| Crystal | Symmetry | Case | Theory | Remark | Result | experiment |
|---|---|---|---|---|---|---|
| SrMgO$_2$ | Pnma, #62 | (001) slab, 5.4 Å thin film | PBE+D3(BJ) | doubtful: it includes the strain energy of another functional's geometry | surface energy per unit area 1.42 J m⁻² | - |
| Nb$_3$O$_7$F | Cmmm, #65 | - | GGA-PBE | - | density ρ 5.026 g/cm³; mean nearest-neighbor separation 1.979 Å; lattice constant a 6.505 Å; cell parameter along the b axis 10.78 Å; c 3.862 Å; average bond length from Nb to its 6 closest atoms 2.018 Å | density 4.37 g/cm³ (orthorhombic, calculated from X-ray cell), a = 20.693, b = 3.839, c = 3.938 Å (powder X-ray diffraction, on the paper's own axes) |
| GaAl$_2$PAs$_2$ | P3m1, #156 | - | r²SCAN | - | calculated largest energy gap near the Fermi level 1.672 eV; calculated energy gap between occupied and unoccupied states 1.672 eV | - |
| WMo$_2$ | Fmmm, #69 | (001) slab, 20.0 Å thin film | GGA-PBEsol | - | vacuum work function 4.63 eV | - |